formula, symmetry, case, theory, result, experimental value
Bi2SeS3, "Cmc21, no. 36", -, HSE06, calculated least direct gap 1.71 eV, -
Ca3EuCl4F4, "P4mm, no. 99", -, r²SCAN, shear modulus 29 GPa; Young's modulus 75 GPa, -
LiAl5Sb5I, "Pmn21, no. 31", -, r2SCAN+rVV10, mean surface energy of the equilibrium shape 0.42 J/m²; share of the equilibrium shape on its main form of face 63 %; flatness of the equilibrium shape 2.94, -
Ba35ZnO36, "P3m1, no. 156", -, "r2SCAN0, of the electrons alone, at long wavelengths", refractive index 1.925; birefringence 0.027, -
Ir3CuBe4, "Im-3m, no. 229", (211) slab, r²SCAN, surface energy 2.78 J/m², -
wurtzite aluminum nitride, -, -, LDA, shear modulus 124 GPa; Young's modulus 312 GPa, "shear modulus = 130 GPa (polycrystal, ultrasonic), Young's modulus = 350 GPa (hexagonal, ceramic)"
MgVO2, "R-3m, no. 166", -, r²SCAN, volume 9.5 Å³ per atom, -
Al2Si2Te7, "C2, no. 5", -, DD-RSH-CAM with spin-orbit coupling, calculated band gap 1.74 eV, -